DFT results

At the HSE06+D3(BJ) level, Ga3InSe2Te2 [R3m] (biaxial ε_∥ = -1%, (0001) plane) shows a calculated band gap of 1.03 eV.

At the DFT-HSE06 level, AgInS3Zn [Cm] (lattice fixed to that of AgCdInS3) shows a calculated band gap of 1.38 eV.

According to DFT-HSE06, CsLi2O4V [I-42m] has a calculated band gap of 4.88 eV.

According to mBJ, NSe [C2/c] (external pressure of 0.5 GPa) has a calculated band gap of 2.26 eV.

According to DFT-HSE06, Ag2Ga2SeTe3 [C2] has a calculated band gap of 1.21 eV.

According to DFT-HSE06, CdTi2 [I4/mmm] (lattice fixed to that of Ti2Ir) has a calculated band gap of 0.00 eV.

At the DFT-r2SCAN level, CdPRb [P-6m2] (lattice fixed to that of CsCdP) shows a calculated band gap of 0.30 eV.

According to DFT-PBEsol, Ga5InSi2Sr4 [Imm2] has a calculated band gap of 0.00 eV.

According to DFT-HSE06, ordered MgAs0.5P3.5 [P1] (biaxial ε_∥ = -1%, (001) plane) has a calculated band gap of 1.02 eV.

According to DFT (LDA), NaLiCdO2 [P3m1] has a calculated band gap of 0.95 eV.

At the DD-PBE0 level, Ga4P4SZn [R3m] shows a calculated band gap of 2.23 eV.

According to DFT-HSE06, Sb4Y2Zn [P-4m2] has a calculated band gap of 0.00 eV.

At the DFT-HSE06 level, SW [I4_1md] shows a calculated band gap of 0.00 eV.

According to WC, SrCaSn [Pnma] has a calculated band gap of 0.33 eV.

At the DFT-r2SCAN level, Ge2Pb5Sn [R3m] shows a calculated band gap of 0.00 eV.

At the DFT-r2SCAN level, BeCdTe4Zn2 [P-42m] shows a calculated band gap of 1.86 eV.

According to DFT-HSE06, CoN [F-43m] (ε = -4.5% along [110], all other strain components zero) has a calculated band gap of 0.00 eV.

According to vdW-DF3-opt2, Al2Co2Si [P-3m1] (ε_[0001] = -1%, uniaxial) has a calculated band gap of 0.00 eV.

According to DFT-HSE06, K2SSb2Se3 [P1] has a calculated band gap of 2.01 eV.

According to DFT-HSE06, α-CdP2 has a calculated band gap of 2.10 eV. In experiments on CdP2 (P43212), the band gap is 2.02 eV (single crystal, 293 K).

According to HISS, Mo2S8TaW [P3m1] (biaxial ε_∥ = +1%, (0001) plane) has a calculated band gap of 0.00 eV.

At the DFT-HSE06 level, AuI2K [C2/m] shows a calculated band gap of 4.21 eV.

At the B3PW91 level, B20 GeRu (ε_[110] = -1%, uniaxial) (remark: doubtful) shows a calculated band gap of 0.91 eV. When unstrained GeRu (B20 cubic, P213) is measured, the band gap is 0.15 eV (ceramic, electrical resistivity).

According to HSE12, SnSi4C3Ge2 [Cm] (remark: doubtful) has a calculated band gap of 0.23 eV.

According to DFT-PBEsol, As2CdCuHgO8 [P1] has a calculated band gap of 0.53 eV.

According to DFT-HSE06, CN2O2Y2 [P6_3/mmc] (ε_[0001] = +2.25%, uniaxial) has a calculated band gap of 5.19 eV.

At the DFT (LDA) level, inverse perovskite InNSc3 shows a calculated band gap of 0.00 eV.

According to BLYP, CuNbPt [P-6m2] has a calculated band gap of 0.00 eV.

According to HISS, Ag2AsNbO6 [P-1] has a calculated band gap of 4.17 eV.

At the DFT-HSE06 level, HgInPSe [R3m] shows a calculated band gap of 0.62 eV.

According to DSH, Cl4CsInRb2 [P2/m] has a calculated band gap of 5.90 eV.

According to DSH, rock salt BaO (ε_[001] = +0.8%, uniaxial) has a calculated band gap of 4.60 eV. When unstrained BaO (Fm-3m) is measured, the band gap is 4.2 eV (single crystal).